Computed values

With r2SCAN, we obtain for Ga$_2$La (P6/mmm, #191) (uniaxial [1-100] strain of +2%) a lattice constant a of 4.356 Å, a lattice constant c of 4.473 Å, a density of 6.364 g/cm³, a mean distance to the nearest neighbour of 2.775 Å, a shortest distance from Ga to its first shell of neighbours of 2.491 Å and a longest distance from Ga to its first shell of neighbours of 2.519 Å. Experiment gives unstrained Ga2La (AlB2 type, P6/mmm) a = 4.32, c = 4.4 Å. Calculations on UPSe (P4/nmm, #129) (uniaxial [001] strain of +2.4%) with PBEsol yield a lattice constant a of 3.800 Å, a lattice constant c of 8.287 Å, a density of 9.655 g/cm³, a mean distance to the nearest neighbour of 2.788 Å, a shortest distance from U to its first shell of neighbours of 2.838 Å and a longest distance from U to its first shell of neighbours of 3.121 Å. Measurements on unstrained UPSe (P4/nmm) find a = 3.951, c = 8.185 Å (diffraction). With PBEsol, we obtain for SnFeAg$_2$S$_4$ (Fmm2, #42) ((001)-plane biaxial strain: +1%) a lattice constant a of 7.837 Å, a lattice constant b of 7.837 Å, a lattice constant c of 11.43 Å, a density of 4.905 g/cm³, a mean distance to the nearest neighbour of 2.341 Å and a shortest distance from Fe to its first shell of neighbours of 2.254 Å. When unstrained SnFeAg2S4 (hocartite, tetragonal, I-42m) is measured, the density is 4.77 g/cm³. Calculations on ReTe$_2$Cl$_{12}$ (P-1, #2) with r2SCAN+rVV10 yield a lattice constant a of 6.455 Å, a lattice constant b of 6.907 Å, a lattice constant c of 10.56 Å, a density of 3.587 g/cm³, a mean distance to the nearest neighbour of 2.345 Å and a shortest distance from Re to its first shell of neighbours of 2.356 Å. With r2SCAN, we obtain for Hf2Al2C3 (C2/m) a lattice constant a of 10.81 Å, a lattice constant b of 3.235 Å, a lattice constant c of 5.288 Å, a density of 8.432 g/cm³, a mean distance to the nearest neighbour of 2.078 Å and a β of the conventional cell of 107.8 °. Calculations on Al$_4$InP$_4$As (Imm2, #44) with r2SCAN yield a lattice constant a of 3.949 Å, a lattice constant b of 3.959 Å, a lattice constant c of 28.01 Å, a density of 3.197 g/cm³ and a mean distance to the nearest neighbour of 2.403 Å. With HSE06, we obtain for FeSi2 (Cmce) (-1.5% biaxial strain in the (100) plane) a lattice constant a of 9.854 Å, a lattice constant b of 7.536 Å, a lattice constant c of 7.612 Å, a density of 5.265 g/cm³, a mean distance to the nearest neighbour of 2.272 Å and a shortest distance from Si to its first shell of neighbours of 2.267 Å. In experiments on FeSi2 (Cmce), a = 9.879, b = 7.801, c = 7.837 Å (polycrystal, 295 K, powder X-ray diffraction, on the paper's own axes). In experiments on unstrained FeSi2 (β, Cmce), the density is 4.94 g/cm³ (X-ray). With HSE06, we obtain for AgLiC$_2$ (P-6m2, #187) ((0001)-plane biaxial strain: +1.5%) a lattice constant a of 3.887 Å, a lattice constant c of 5.330 Å, a density of 3.306 g/cm³, a mean distance to the nearest neighbour of 1.712 Å, a shortest distance from Ag to its first shell of neighbours of 2.046 Å and a longest distance from Ag to its first shell of neighbours of 2.046 Å. With PBEsol, we obtain for CrRh3 (Pmmn) a lattice constant a of 4.198 Å, a lattice constant b of 5.322 Å, a lattice constant c of 4.629 Å, a density of 11.58 g/cm³ and a mean distance to the nearest neighbour of 2.593 Å. With HSE06, we obtain for Zn$_3$PbSSe$_3$ (Pmm2, #25) (uniaxial [010] strain of +1%) a lattice constant a of 4.055 Å, a lattice constant b of 8.942 Å, a lattice constant c of 5.653 Å, a density of 5.446 g/cm³, a mean distance to the nearest neighbour of 2.505 Å and a shortest distance from Zn to its first shell of neighbours of 2.402 Å. Calculations on LaPtPb2Si (I4mm) with r2SCAN yield a lattice constant a of 4.787 Å, a lattice constant c of 10.80 Å, a density of 10.41 g/cm³, a mean distance to the nearest neighbour of 2.725 Å, a shortest distance from Pb to its first shell of neighbours of 2.794 Å and a longest distance from Pb to its first shell of neighbours of 2.930 Å. Calculations on C2H2N4O12 (P21/c) with r2SCAN+D3(BJ) yield a lattice constant a of 7.572 Å, a lattice constant b of 7.276 Å, a lattice constant c of 8.224 Å, a density of 2.027 g/cm³, a mean distance to the nearest neighbour of 1.214 Å and a β of the conventional cell of 97.72 °. Experimentally, it has a = 7.549, b = 7.3, c = 8.376 Å (single crystal, 173 K, single-crystal X-ray diffraction, on the paper's own axes). With r2SCAN, we obtain for Al$_5$Ag$_6$Ti (Cmmm, #65) ((001)-plane biaxial strain: +1.5%) a lattice constant a of 4.124 Å, a lattice constant b of 12.44 Å, a lattice constant c of 7.738 Å, a density of 6.943 g/cm³, a mean distance to the nearest neighbour of 2.776 Å and a shortest distance from Al to its first shell of neighbours of 2.727 Å. Calculations on AuAg$_2$Sb$_4$ (C2/m, #12) with r2SCAN yield a lattice constant a of 7.803 Å, a lattice constant b of 4.552 Å, a lattice constant c of 10.14 Å, a density of 8.530 g/cm³, a mean distance to the nearest neighbour of 2.847 Å and a β of the conventional cell of 103.5 °. Calculations on Ni$_3$Cr (Pmmm, #47) with PBEsol yield a lattice constant a of 2.445 Å, a lattice constant b of 3.514 Å, a lattice constant c of 4.872 Å, a density of 9.047 g/cm³, a mean distance to the nearest neighbour of 2.425 Å and a shortest distance from Ni to its first shell of neighbours of 2.415 Å. Calculations on W$_4$VGe$_3$ (I4/mcm, #140) ((001)-plane biaxial strain: +0.75%) with r2SCAN yield a lattice constant a of 9.899 Å, a lattice constant c of 4.862 Å, a density of 14.00 g/cm³, a mean distance to the nearest neighbour of 2.559 Å, a shortest distance from V to its first shell of neighbours of 2.431 Å and a longest distance from V to its first shell of neighbours of 2.582 Å. Calculations on Mo5Cr (C2/m) (-1% uniaxial strain along [010]) with r2SCAN yield a lattice constant a of 9.847 Å, a lattice constant b of 3.080 Å, a lattice constant c of 6.228 Å, a density of 9.849 g/cm³, a mean distance to the nearest neighbour of 2.663 Å and a shortest distance from Cr to its first shell of neighbours of 2.655 Å. With HSE06, we obtain for SnCdPb$_2$Te$_4$ (R3m, #160) (uniaxial [0001] strain of -1%) a lattice constant a of 4.524 Å, a lattice constant c of 43.42 Å, a density of 7.482 g/cm³ and a mean transverse strain of 0.332 %. Calculations on sulfur (P2$_1$/c, #14) ((010)-plane biaxial strain: +2%) with r2SCAN+D3(BJ) yield a lattice constant a of 9.912 Å, a lattice constant b of 7.549 Å, a lattice constant c of 9.504 Å, a density of 2.146 g/cm³, a mean distance to the nearest neighbour of 2.002 Å and a shortest distance from S to its first shell of neighbours of 1.973 Å. As measured, S (P21/c) has a = 9.68, b = 7.641, c = 9.409 Å (163 K, X-ray structure analysis, on the paper's own axes). As measured, unstrained S (monoclinic β, P21/c) has a density of 2 g/cm³. Calculations on ZrWN2 (P-6) (-1% biaxial strain in the (0001) plane) with r2SCAN yield a lattice constant a of 5.220 Å, a lattice constant c of 5.894 Å, a density of 10.85 g/cm³, a mean distance to the nearest neighbour of 2.092 Å, a shortest distance from W to its first shell of neighbours of 1.995 Å and a longest distance from W to its first shell of neighbours of 2.149 Å. Calculations on Sr2Pt4AgSb3 (P-4m2) (-3% uniaxial strain along [001]) with r2SCAN yield a lattice constant a of 4.724 Å, a lattice constant c of 10.18 Å, a density of 10.45 g/cm³, a mean distance to the nearest neighbour of 2.789 Å, a shortest distance from Pt to its first shell of neighbours of 2.563 Å and a longest distance from Pt to its first shell of neighbours of 2.681 Å. Calculations on Co$_4$Hf$_3$Ge$_4$ (Immm, #71) with r2SCAN yield a lattice constant a of 3.793 Å, a lattice constant b of 6.575 Å, a lattice constant c of 12.78 Å, a density of 11.06 g/cm³ and a mean distance to the nearest neighbour of 2.463 Å. With r2SCAN, we obtain for HfZrNi8As4 (Cmmm) (-2% biaxial strain in the (100) plane) a lattice constant a of 10.13 Å, a lattice constant b of 9.734 Å, a lattice constant c of 3.648 Å, a density of 9.595 g/cm³, a mean distance to the nearest neighbour of 2.370 Å and a shortest distance from Ni to its first shell of neighbours of 2.288 Å. Calculations on Ti$_8$Sr$_5$Ba$_3$O$_{24}$ (P4/mmm, #123) with r2SCAN yield a lattice constant a of 7.891 Å, a lattice constant c of 7.889 Å, a density of 5.466 g/cm³, a mean distance to the nearest neighbour of 2.126 Å, a shortest distance from Sr to its first shell of neighbours of 2.746 Å and a longest distance from Sr to its first shell of neighbours of 2.804 Å. With HSE06, we obtain for InAl5P2As4 (P3m1) (at 1.5 GPa) a lattice constant a of 3.986 Å, a lattice constant c of 19.58 Å, a density of 3.768 g/cm³, a mean distance to the nearest neighbour of 2.416 Å, a shortest distance from As to its first shell of neighbours of 2.423 Å and a longest distance from As to its first shell of neighbours of 2.607 Å. With PBEsol, we obtain for Ni$_2$Pt$_4$CoMnFe$_4$ (P4mm, #99) a lattice constant a of 2.657 Å, a lattice constant c of 21.52 Å, a density of 13.49 g/cm³ and a mean distance to the nearest neighbour of 2.564 Å. Calculations on ZnAu$_2$Ba$_2$ (C2/m, #12) ((001)-plane biaxial strain: -1.6%) with r2SCAN yield a lattice constant a of 11.96 Å, a lattice constant b of 4.498 Å, a lattice constant c of 12.43 Å, a density of 8.082 g/cm³, a mean distance to the nearest neighbour of 2.945 Å and a shortest distance from Ba to its first shell of neighbours of 3.391 Å. With r2SCAN, we obtain for Bi$_3$La$_6$PSe$_2$ (C2/m, #12) a lattice constant a of 19.66 Å, a lattice constant b of 4.506 Å, a lattice constant c of 9.028 Å, a density of 7.037 g/cm³, a mean distance to the nearest neighbour of 3.119 Å and a β of the conventional cell of 103.2 °. With PBEsol, we obtain for CoRh$_2$ (Cm, #8) (parallel spin alignment) a lattice constant a of 9.553 Å, a lattice constant b of 2.646 Å, a lattice constant c of 6.214 Å, a density of 11.55 g/cm³ and a mean distance to the nearest neighbour of 2.550 Å. Calculations on InCuBa$_2$O$_3$S (P4/nmm, #129) with r2SCAN yield a lattice constant a of 4.177 Å, a density of 6.213 g/cm³, a mean distance to the nearest neighbour of 2.326 Å, a shortest distance from O to its first shell of neighbours of 2.107 Å and a longest distance from O to its first shell of neighbours of 2.122 Å. With r2SCAN+D3(BJ), we obtain for WTaS$_2$Te$_2$ (P3m1, #156) a lattice constant a of 3.382 Å, a lattice constant c of 26.65 Å, a density of 8.609 g/cm³, a mean distance to the nearest neighbour of 2.579 Å, a shortest distance from S to its first shell of neighbours of 2.431 Å and a longest distance from S to its first shell of neighbours of 2.460 Å. Calculations on rock-salt BaS (Fm-3m) (+2.4% biaxial strain in the (111) plane) with PBEsol yield a lattice constant a of 6.395 Å, a density of 4.308 g/cm³, a mean distance to the nearest neighbour of 3.198 Å, a shortest distance from S to its first shell of neighbours of 3.198 Å, a longest distance from S to its first shell of neighbours of 3.198 Å and a strain normal to the (111) plane of -2.386 %. Experiment gives unstrained BaS (NaCl type, Fm-3m) a = 6.388 Å (294 K). Experiment gives unstrained BaS (cubic, Fm-3m) a density of 4.3 g/cm³ (293 K).